{"formula": "trigonal NbTa₃S₈", "sg": "#164", "case": "2D sheet, layer count 1", "xc": "r2SCAN+SOC", "computed band gap [eV]": 0.00}
{"formula": "hexagonal BAs (boron monoarsenide)", "sg": "#187", "measured": "BAs (cubic (zinc blende), F-43m): band gap = 1.82 eV (single crystal, 300 K, UV-visible absorption)", "xc": "HSE06@PBE", "computed band gap [eV]": 0.90}